Calculations on antifluorite Li2Te with HSE06@PBE yield a computed band gap of 3.15 eV.

With MACE-MPA-0 (machine-learned potential), we obtain for SnBeSe2 (R-3m) a lowest zone-centre optic mode frequency (negative when imaginary) of -99.61 cm^-1.

Calculations on Ge2In2O5 (P-3m1) with r²SCAN+rVV10 yield a ΔE_f of -1.17 eV/atom.

With DFT-PBEsol, we obtain for Mg3PAs (Pmm2) (-3% biaxial strain in the (010) plane) a computed lowest direct band-gap energy E_dir of 0.737 eV.

Calculations on α-quartz SiO2 (P3221) with PET-OMAD-S+D3(BJ) (machine-learned potential) yield an atomic volume of 12.3 Å3/atom. Measurements on SiO2 (P3221) find a volume of 12.55 Å³/atom (diffraction).

With DFT-PBE, we obtain for Zr3Si3N8 (R-3m) an atomic volume of 11.2 Å3/atom.

With DFT-r2SCAN, we obtain for Ta3Nb2C5 (C2/m) (+2% uniaxial strain along [010], other dimensions held) a N(E) within ~0.2 eV of E_F of 0.324 states/eV per atom, a total energy per atom referenced to zero strain of 8.095 meV per atom and a tension-positive uniaxial stress of 11.46 GPa.

Calculations on NiAs-type NiTe (P63/mmc) with DFT-PBEsol (remark: doubtful) yield a N(E) within ~0.2 eV of E_F of 0.535 states/eV per atom and an average Fermi velocity of 5.191 10⁵ m/s.

With GW (G₀W₀@PBEsol), we obtain for ordered Sn0.25Si0.75C (P3m1) (+2.25% biaxial strain parallel to (0001)) a computed band gap of 1.98 eV.

With HSE06@PBE, we obtain for MgSnZn2O4 (C2/m) a computed lowest direct band-gap energy E_dir of 2.242 eV.

With MEAM (force field), we obtain for CoNi3 (Cmmm) (remark: without LO-TO splitting) a highest phonon wavenumber at q = 0 (without LO–TO splitting) of 316 cm^-1.

Calculations on Al2GaBAs4 (P-42m) (+2.4% biaxial strain parallel to (001)) with GFN1-xTB (tight binding) yield an atomic volume of 20.2 Å3/atom.

With DFT-PBEsol, we obtain for La2CoGeO6 (P4/mmm) an atomic volume of 11.3 Å3/atom.

Calculations on Ta3PtSi4 (Pm) with MACE-MPA-0 (machine-learned potential) (remark: doubtful: it relaxed to a cell whose proportions differ from the given one's by over 8%) yield an atomic volume of 15.3 Å3/atom.

With DFT-r2SCAN, we obtain for Mg3FeSi2O8 (Pmc21) (under uniaxial strain of +0.75% in the [010] direction) a conduction-band effective mass of 2.82 m₀.

Calculations on HfNi6Ge3Si3 (P-6m2) (-0.75% biaxial strain parallel to (0001)) with PET-MAD-S 1.6 (machine-learned potential) yield an atomic volume of 12.4 Å3/atom.

With DFT-r2SCAN, we obtain for CrNbO4 (I-4m2) (+1% biaxial strain parallel to (001)) a computed band gap of 0.57 eV. As measured, unstrained CrNbO4 (alloy, P42/mnm) has a band gap of 2.39 eV (UV-vis diffuse reflectance).

Calculations on Ge (I4/mmm) with GFN1-xTB (tight binding) yield an elastic stiffness constant C44 of 28.90 GPa, an isotropic Poisson ratio (VRH) of 0.320, a Vickers hardness (empirical model) of 4.035 GPa, a longitudinal wave velocity of the polycrystalline aggregate of 4.619 km s⁻¹, a v_t (polycrystal) of 2.377 km s⁻¹ and a θ_D from elastic constants of 269.3 K. Experimentally, Ge (Fd-3m) has a Poisson's ratio of 0.278 (close to -s12/s11, cube-axis value), a microindentation hardness of 7.644 GPa, a longitudinal speed of sound of 5400 m/s, a transverse speed of sound of 3.1 km/s (293 K) and a Debye temperature of 374 K (compiled low-temperature limit).

With DFT-r2SCAN, we obtain for Li5NCl2 (R-3m) (+1.5% uniaxial strain along [1-100]) (remark: without LO-TO splitting) a highest phonon wavenumber at q = 0 (without LO–TO splitting) of 669 cm^-1.

Calculations on TeMo3O12 (Pm) with DFT (LDA) (remark: doubtful) yield a N(E) within ~0.4 eV of E_F of 0.096 states/eV per atom.

With Stillinger-Weber (force field), we obtain for Cd4HgS2Te3 (Cm) (+1% biaxial strain in the (100) plane) an atomic volume of 30.3 Å3/atom.

Calculations on Mg5ZnS6 (Cmmm) with DFT-PBE yield a v_t (polycrystal) of 4.129 km s⁻¹ and a θ_D from elastic constants of 523.1 K.

Calculations on ZnSn2GeO4 (Cm) (+1.2% biaxial strain in the (100) plane) with DFT-PBE yield a unit cell dimension a of 5.486 Å, a b lattice parameter of 5.524 Å, a unit cell dimension c of 9.541 Å, a crystallographic density D_x of 5.222 g/cc, an average distance from each atom to its closest neighbor of 2.059 Å and a shortest Zn–X distance (X in the first shell) of 2.068 Å.

With MACE-MPA-0 (machine-learned potential), we obtain for CoInNi (P3m1) an elastic stiffness constant C44 of 53.52 GPa, a highest Γ-point phonon frequency of the simulation cell of 217.6 cm^-1, an isotropic Poisson ratio (VRH) of 0.365, a longitudinal wave velocity of the polycrystalline aggregate of 4.230 km s⁻¹, a v_t (polycrystal) of 1.952 km s⁻¹ and a θ_D from elastic constants of 266.9 K.